GFN1-xTB (tight binding) predicts that monoclinic CoPtNi2Si4 [Pm] ((001)-plane biaxial strain: +1.2%) (remark: doubtful: it relaxed to a cell whose proportions differ from the given one's by over 8%) has a volume of 14.1 Å³ per atom.
GGA-PBE predicts that tetragonal Ga2NSb [P-4m2] (remark: doubtful: the cell is unstable against strain in DFT) has an elastic constant C11 of 3.23 GPa, an elastic constant C12 of 143.6 GPa, an elastic constant C13 of 73.24 GPa, an elastic constant C33 of 73.72 GPa and an elastic constant C44 of 23.60 GPa.
HSE gives AgAlSSe [R3m] a calculated smallest direct gap of 0.472 eV.
vdW-DF-cx gives Ta2VMn [P2/m] (-2% biaxial strain in the (001) plane) (remark: doubtful) an energy relative to the unstrained cell of 10.94 meV/atom.
HSE06@PBE gives hexagonal ordered W0.5Mo0.5SeTe [P-6m2] (-2% uniaxial deformation along [11-20]) a calculated smallest direct gap of 1.429 eV.
GGA-PBEsol gives tetragonal YCo2Si2 [I4/mmm] (constrained to the LaCo2Si2 lattice) a mean distance to the nearest neighbour of 2.453 Å and a mean distance from the Y site to its 16 nearest neighbours of 3.139 Å.
RPBE predicts that HfTi3O8 [C222] has a volume of 12.6 Å³ per atom.
GGA-PBEsol predicts that rhombohedral ordered Hf0.4Ti0.6N [R-3m] has a formation energy of -1.94 eV per atom.
LDA gives orthorhombic FePtNi2 [Pmmm] a volume of 11.6 Å³ per atom.
LDA predicts that Cu3Au-type Pt3Mn has a density of states within about 0.2 eV of the Fermi level of 0.855 states/eV per atom, a spin polarisation near the Fermi level of 36.18 % and a largest spin moment on one atom of 3.546 μB. Experiment gives Pt3Mn (Pm-3m) an ordered moment of 3.6 μB (for Mn).
GW (G0W0@PBEsol) predicts that MgHgS2 [R3m] has a calculated band gap of 1.56 eV.
GGA-PBEsol gives tetragonal InLiO [P4/mmm] a density of states within about 0.2 eV of the Fermi level of 0.162 states/eV per atom and a mean Fermi velocity of 7.453 10⁵ m/s.
WC predicts that orthorhombic Ru4Rh2CoIrAl8 [Cmmm] has a density of states within about 0.4 eV of the Fermi level of 0.437 states/eV per atom.
PW91 gives Sn4S7Se [R3m] (remark: doubtful: it includes the strain energy of another functional's geometry) a formation energy of -0.39 eV per atom.
PBE+D3(BJ) predicts that rhombohedral Bi2SSeTe [R3m] has a density of 7.567 g/cm³, a mean distance to the nearest neighbour of 2.948 Å, a lattice constant a of 4.171 Å, a lattice constant c of 28.70 Å and a mean distance from the Bi site to its 6 nearest neighbours of 2.966 Å.
LDA predicts that trigonal Sn4Si3C [P3m1] has a calculated band gap of 0.00 eV.
PET-MAD-S 1.6 (machine-learned potential) gives rhombohedral magnesium silicon nitride [R3m] (remark: without LO-TO splitting) a highest zone-center phonon of 1070 cm⁻¹. In the lab, MgSiN2 (wurtzite-derived orthorhombic, Pna21) shows a highest zone-centre phonon of 1026 cm⁻¹ (powder, Raman).
GGA-PBEsol predicts that monoclinic YSc2InN4 [P2/m] ([100]–[010] shear strain: +3%) has a mean distance to the nearest neighbour of 2.261 Å, a shortest distance from N to its first shell of neighbours of 2.231 Å and a longest distance from N to its first shell of neighbours of 2.398 Å.
SCAN predicts that trigonal AlNbC2 [P3m1] (constrained to the AlVC2 lattice) has a calculated band gap of 0.00 eV.
GGA-PBE predicts that rhombohedral ordered CdS0.5Se0.5 [R-3m] (remark: without LO-TO splitting) has a highest zone-center phonon of 201 cm⁻¹.
LDA predicts that rhombohedral Al7P2As5 [R3m] ((0001)-plane biaxial strain: +1%) has a calculated band gap of 1.49 eV.
GW (G0W0@PBE) gives GaAl2Sb3 [P3m1] a calculated band gap of 0.81 eV.
GGA-PBEsol predicts that monoclinic PtPdCo2Ge4 [Pm] (remark: doubtful: it includes the strain energy of another functional's geometry) has a formation energy of -0.37 eV per atom.
SevenNet-l3i5 (machine-learned potential) predicts that tetragonal Zn3PbSn2P6 [P-4m2] has a formation energy of -0.14 eV per atom.